First-principles data

Task: estimate the HISS result for tetragonal CaVIrGe$_{2}$ (I$\bar{4}$m2).
Answer: calculated energy band gap 0.00 eV

Q: What does r2SCAN+SOC give for tetragonal Pd$_{2}$AgCu$_{3}$ (I4/mmm) (ordering with I4/mmm symmetry, 56% of pairs unlike)?
A: The calculated energy band gap is 0.00 eV.

Task: estimate the HSE06 result for LaNiO2 (P4/mmm) (+2.4% uniaxial strain along [001]).
Answer: calculated energy band gap 0.00 eV

Q: What does HSE06 give for Al2Ti2O7 (C2/c) (at 3 GPa)?
A: The calculated energy band gap is 5.16 eV.

Q: What does r2SCAN give for hexagonal Zr$_{2}$SiC (P6$_{3}$/mmc) ((0001) biaxial strain, ε = +1%)?
A: The calculated energy band gap is 0.00 eV.

Q: What does HSE06 give for cubic HfFe$_{5}$ (F$\bar{4}$3m) ((001) biaxial strain, ε = -1%)?
A: The calculated energy band gap is 0.00 eV.

Q: What does r2SCAN give for tetragonal CrCo$_{4}$Al$_{3}$ (P4/mmm)?
A: The calculated energy band gap is 0.00 eV.

Q: What does LDA give for monoclinic AgInSn (C2/m) (+1% strain applied along the [001] axis)?
A: The calculated energy band gap is 0.00 eV.

Task: estimate the GAM result for tetragonal AgInMnTe$_{2}$ (I$\bar{4}$m2).
Answer: calculated energy band gap 0.45 eV

Task: estimate the HSE06 result for Ag1 La2 Tb1 (P4/mmm).
Answer: calculated energy band gap 0.00 eV

Q: What does rev-vdW-DF2 give for tetragonal Ca$_{5}$Pb$_{4}$Al (P4/mmm)?
A: The calculated energy band gap is 0.00 eV.

Task: estimate the HSE06 result for rhombohedral SrSnTi$_{2}$O$_{6}$ (R3) (under an applied pressure of 4 GPa).
Answer: calculated energy band gap 3.01 eV

Q: What does DD-r2SCANH give for triclinic C$_{8}$H$_{8}$OSe$_{2}$ (P$\bar{1}$) (under an applied pressure of 0.5 GPa)?
A: The calculated energy band gap is 3.48 eV.

Task: estimate the HSE06 result for orthorhombic Ga$_{2}$SeTe$_{2}$ (Imm2) (+0.75% strain applied along the [100] axis).
Answer: calculated energy band gap 1.94 eV
In the lab, unstrained Ga2SeTe2 (defect zincblende, vacancies without long-range order, F-43m) shows a band gap of 1.27 eV (optical transmission and reflectance).

Task: estimate the r2SCAN result for orthorhombic PdSn$_{3}$ (Pmmn) (under biaxial strain of +1% in the (001) plane, other dimensions fixed).
Answer: calculated energy band gap 0.00 eV

Task: estimate the r2SCAN+rVV10 result for monoclinic C$_{34}$H$_{16}$ (P2$_{1}$/c) ((001) biaxial strain, ε = -1.5%).
Answer: calculated energy band gap 1.43 eV

Task: estimate the HSE06 result for cubic TlMnBr$_{3}$ (Pm$\bar{3}$m).
Answer: calculated energy band gap 4.32 eV

Task: estimate the r2SCAN result for orthorhombic ordered In$_{2}$Se$_{0.5}$S$_{0.5}$ (Amm2) (under biaxial strain of +1.5% in the (001) plane, other dimensions fixed).
Answer: calculated energy band gap 0.00 eV

Q: What does HSE06 give for tetragonal Ti$_{3}$AuIn$_{2}$ (P4/mmm) ((001) biaxial strain, ε = +3%)?
A: The calculated energy band gap is 0.00 eV.

Task: estimate the r2SCAN result for ferroelectric lithium tantalate (+2.25% shear, axes [0001] and [11$\bar{2}$0]).
Answer: calculated energy band gap 4.26 eV
In the lab, unstrained LiTaO3 (R3c) shows a band gap of 4.8 eV.

Task: estimate the HSE06 result for Ta4FeIr3 (I4/mmm).
Answer: calculated energy band gap 0.00 eV

Q: What does PBEsol give for IrNi4CuAl4 (Cm) (+3% biaxial strain in the (100) plane, other dimensions held)?
A: The calculated energy band gap is 0.00 eV.

Task: estimate the HSE06 result for Sr4ZnCdO6 (C2/m) (at 2 GPa).
Answer: calculated energy band gap 2.18 eV

Q: What does HSE06 give for hexagonal tantalum diboride (+2.4% shear, axes [0001] and [11$\bar{2}$0])?
A: The calculated energy band gap is 0.00 eV.
Experiment gives unstrained TaB2 (P6/mmm) a band gap of 0 eV (metallic, no gap).

Task: estimate the GW (G0W0 from r2SCAN) result for wolframite-type NiMoO4 (P2/c) (-2% biaxial strain in the (001) plane).
Answer: calculated energy band gap 2.40 eV
As measured, unstrained NiMoO4 (P2/c) has a band gap of 1.7 eV (polycrystal, 295 K, optical reflectance edge).

Task: estimate the HSE06+D3(BJ) result for tetragonal bromine (I4/mmm).
Answer: calculated energy band gap 0.00 eV

Q: What does evGW0@r2SCAN give for trigonal CsLiZrF$_{6}$ (P312) ((0001) biaxial strain, ε = -1.5%)?
A: The calculated energy band gap is 11.04 eV.

Task: estimate the r2SCAN+SOC result for tetragonal CSi$_{4}$ (I4$_{1}$/amd).
Answer: calculated energy band gap 0.00 eV
Experimentally, Si0.8C0.2 (alloy, amorphous) has a band gap of 2.0 eV (film, plasma-deposited from SiH4 and C2H4).

Q: What does HSE06 give for hexagonal Cs$_{4}$RbKAs$_{2}$ (P$\bar{6}$2m)?
A: The calculated energy band gap is 0.48 eV.

Task: estimate the optB88-vdW result for tetragonal Li$_{3}$BiSe$_{4}$ (I4/mmm).
Answer: calculated energy band gap 0.00 eV

Task: estimate the GLLB-SC result for monoclinic SbAs$_{3}$Se$_{6}$ (P2$_{1}$/m) (-0.8% strain applied along the [100] axis).
Answer: calculated energy band gap 0.99 eV

Q: What does HISS+SOC give for orthorhombic Ta$_{4}$IrCu$_{3}$ (Pmmm)?
A: The calculated energy band gap is 0.00 eV.